Computed values

We ran r2SCAN meta-GGA on V2MoSe6 (P42/mnm) and found that its density of states N(E) averaged over approximately E_F ± 0.4 eV is 0.567 states/eV per atom, its spin polarization near the Fermi level is 29.50 % and its highest spin magnetic moment among all atomic sites is 1.229 μB.

We ran PW91 on ordered Cd₀.₅Mg₀.₅O (R3̄m) (remark: doubtful) and found that its reciprocal of the direction-averaged inverse hole effective mass is 1.268 m_e.

When Co2NiCu (I4/mmm) is calculated with DFT (PBEsol), the V/N is 11 Å^3/atom.

When hcp Ag (P6₃/mmc) is calculated with DFT (PBE), the density of states N(E) averaged over approximately E_F ± 0.2 eV is 0.283 states/eV per atom, the polycrystalline shear modulus in the Voigt-Reuss-Hill approximation is 28.18 GPa, the aggregate Young's modulus Y (VRH) is 76.64 GPa, the elastic stiffness c11 is 138.1 GPa, the elastic stiffness c12 is 81.44 GPa and the elastic stiffness c13 is 59.10 GPa. Experiment gives Ag (Fm-3m) a shear modulus of 27 GPa. Experiment gives Ag (fcc, Fm-3m) a Young's modulus of 75.8 GPa.

We ran GW (G0W0 from PBE) on AsScSeTe₂ (R3m) and found that its calculated bandgap energy is 0.5 eV.

When dhcp Pd (P63/mmc) is calculated with MEAM (force field), the V/N is 15 Å^3/atom. Experiment gives Pd (Fm-3m) a volume of 14.71 Å³/atom (diffraction).

We ran DFT (PBE) on PtPdSi (P3m1) (shear strain of +4.5% between the [11̄00] and [0001] directions) and found that its density of states N(E) averaged over approximately E_F ± 0.2 eV is 0.283 states/eV per atom, its strain-induced change in total energy is 8.043 meV per atom and its shear stress τ is 3.674 GPa.

When tetragonal BaTiO₃ (P4mm) (ε_biax = -1% in the (001) plane) is calculated with rigid-ion Morse (force field) (remark: doubtful), the V/N is 13 Å^3/atom. Experimentally, unstrained BaTiO3 (P4mm) has a volume of 12.81 Å³/atom (298 K, diffraction).

We ran DFT-LDA on fcc Ir (Fm3̄m) and found that its elastic stiffness c44 is 293.1 GPa, its Poisson's ratio (Voigt–Reuss–Hill average) is 0.244, its longitudinal wave velocity of the polycrystalline aggregate is 5.671 km/s, its S-wave velocity of the polycrystalline material is 3.302 km/s and its elastic-constant Debye temperature T_D is 454.3 K. Experimentally, Ir (Fm-3m) has a C44 of 256 GPa (single crystal, 300 K), a Poisson's ratio of 0.26, a longitudinal speed of sound of 5.38 km/s (298 K), a transverse speed of sound of 3.14 km/s (cubic, 0 K) and a Debye temperature of 420 K (calorimetric, fit of specific heat).

We ran GFN1-xTB (tight binding) on ordered Sn₀.₁₂₅Si₀.₈₇₅C (P3m1) and found that its m_e* is 0.75 m_e.

When Mg₃P₂ (P3̄m1) is calculated with r2SCAN meta-GGA, the calculated bandgap energy is 1.6 eV. Experiment gives Mg3P2 (Ia-3) a band gap of 1.6 eV (approximate value).

When TiSiC₂ (P3m1) is calculated with DFT (PBEsol), the calculated min. direct gap is 0.923 eV.

When ordered Zr₀.₅Hf₀.₅O₂ (P4̄m2) is calculated with DFT (PBEsol), the V/N is 11 Å^3/atom.

When CoPt₂Ni (Cmmm) ((010) plane strained biaxially by +2%, remaining dimensions unchanged) is calculated with DFT-LDA, the calculated bandgap energy is 0.0 eV.

We ran optB88-vdW on ordered Ge₀.₅Sn₀.₅S₀.₅Se₀.₅ (R3m) and found that its bulk modulus K is 36 GPa.

We ran PET-OMAD-S (machine-learned potential) on MoNbN₂ (P6̄m2) and found that its bulk modulus K is 320 GPa.

When ordered Zn₂Ge₀.₅Si₀.₅O₄ (I4̄) is calculated with SevenNet-l3i5+D3(BJ) (machine-learned potential), the wavenumber of the lowest-lying optical phonon at the Brillouin zone centre (negative if imaginary) is 92.92 cm⁻¹.

When ordered Mg₀.₂₅Hg₀.₇₅S (Amm2) is calculated with PET-MAD-S 1.6 (machine-learned potential), the wavenumber of the lowest-lying optical phonon at the Brillouin zone centre (negative if imaginary) is 12.80 cm⁻¹.

When a 2D sheet of GeInSbTe₄ (fixed GeBiSbTe₄ cell) is calculated with DFT-LDA (remark: doubtful), the E_vac − E_VBM is 5.5 eV.

When ScInN2 (R-3m) (at 12 GPa) is calculated with DFT (PBEsol), the lattice constant a is 3.195 Å, the unit-cell parameter c is 15.25 Å, the density is 6.941 g/cc and the average nearest-neighbor distance ⟨d_NN⟩ is 2.221 Å.

We ran DFT (PBEsol) on LaVO₃ (Pnma) and found that its E_f is -3.0 eV per atom.

When CrB-type YSi (ε_biax = +1.2% in the (100) plane) is calculated with MACE-MPA-0 (machine-learned potential), the V/N is 22 Å^3/atom.

When TiNbCo4 (Pmma) is calculated with PET-OMat-S (machine-learned potential), the V/N is 12 Å^3/atom.

When LiCa₂LaTi₄O₁₂ (I4/mmm) (at 8 GPa) is calculated with DFT-LDA, the m_e* is 0.52 m_e.